Calculated properties

PET-MAD-S 1.6 (machine-learned potential) gives Y2ScPt6Pd3 (space group C2/m) a volume of 16.8 Å³ per atom. HSE gives Ti2Ir2NiCuAl2 (space group P-4m2) a volume of 13.7 Å³ per atom. HSE predicts that Mo3WO6 (space group R3) has a volume of 10.3 Å³ per atom. GGA-PBEsol predicts that HfTi2O6 (space group C2) has a volume of 12.5 Å³ per atom. LDA gives CsHO (space group Cmc21) a volume of 15.9 Å³ per atom. MACE-MPA-0 (machine-learned potential) gives Heusler FeCo2Ge a volume of 11.8 Å³ per atom. r²SCAN predicts that BaSrZnP2 (space group Cmc21) has a volume of 26.9 Å³ per atom. r²SCAN-L predicts that La2PtAl3 (space group R-3m) has a volume of 21.1 Å³ per atom. GAM gives LaN2 (space group C2/c) a volume of 15.6 Å³ per atom. r²SCAN predicts that RhAsSe (space group P2_13) (under biaxial strain of +0.75% in the (111) plane) has a volume of 17.9 Å³ per atom. LDA gives KCuCdS2 (space group Cmme) a volume of 21.7 Å³ per atom. GGA-PBEsol gives Cs3AgBr4 (space group Pm-3m) a volume of 40.9 Å³ per atom. MACE-MPA-0 (machine-learned potential) predicts that K2YO6I (space group Fm-3m) (under biaxial strain of +2% in the (001) plane) has a volume of 15.1 Å³ per atom. BEEF-vdW gives CaAgZnAl2 (space group Imm2) a volume of 21.0 Å³ per atom. HSE predicts that CsCl-type cobalt monosilicide (space group Pm-3m) (under biaxial strain of -0.75% in the (001) plane) has a volume of 10.5 Å³ per atom. r²SCAN gives TiV2Co6Sn3 (space group Immm) a volume of 13.5 Å³ per atom. r²SCAN gives ordered Sc0.75Al0.25N (space group Cmmm) (under biaxial strain of -1% in the (001) plane) a volume of 10.6 Å³ per atom. GGA-PBEsol gives ditin trioxide (space group P2_1/c) (under biaxial strain of -2.25% in the (001) plane) a volume of 13.5 Å³ per atom. mBEEF predicts that ordered Ge0.5Si0.5C (space group P-4m2) (under biaxial strain of +3% in the (001) plane) has a volume of 11.4 Å³ per atom. PET-OMat-S (machine-learned potential) predicts that CsYO2 (space group P63/mmc) has a volume of 18.8 Å³ per atom. rVV10 gives hcp argon a volume of 33.7 Å³ per atom. SevenNet-l3i5 (machine-learned potential) gives Ga5In2As4Sb3 (space group R3m) a volume of 28.0 Å³ per atom. GGA-PBEsol predicts that LiZrRhSn (space group F-43m) has a volume of 16.4 Å³ per atom. GGA-PBEsol predicts that TiPtCu4 (space group F-43m) has a volume of 12.5 Å³ per atom. LDA gives Cs2PbCl4Br2 (space group I4/mmm) a volume of 30.0 Å³ per atom. HSE gives W2CuPt (space group Pmmm) a volume of 14.5 Å³ per atom. mBEEF predicts that InP (space group P63/mmc) (at 2 GPa) has a volume of 20.5 Å³ per atom. As measured, InP (F-43m) at ambient pressure has a volume of 25.03 Å³/atom (diffraction). r²SCAN+D3(BJ) gives InGa2AlAs4 (space group Pmm2) (-1.6% biaxial strain in the (001) plane) a volume of 23.4 Å³ per atom. LDA predicts that V2Ni (space group Fmmm) has a volume of 11.5 Å³ per atom. GGA-PBEsol predicts that magnesium monosulfide (space group R3m) has a volume of 22.5 Å³ per atom. Measurements on MgS (Fm-3m) find a volume of 17.61 Å³/atom (diffraction). mBEEF predicts that PdNi2InSb (space group P3m1) (at 5 GPa) has a volume of 15.5 Å³ per atom. SCAN gives Pb2SnS2Te (space group P-3m1) ([0001] axis strained uniaxially by +1.2%) a volume of 28.3 Å³ per atom.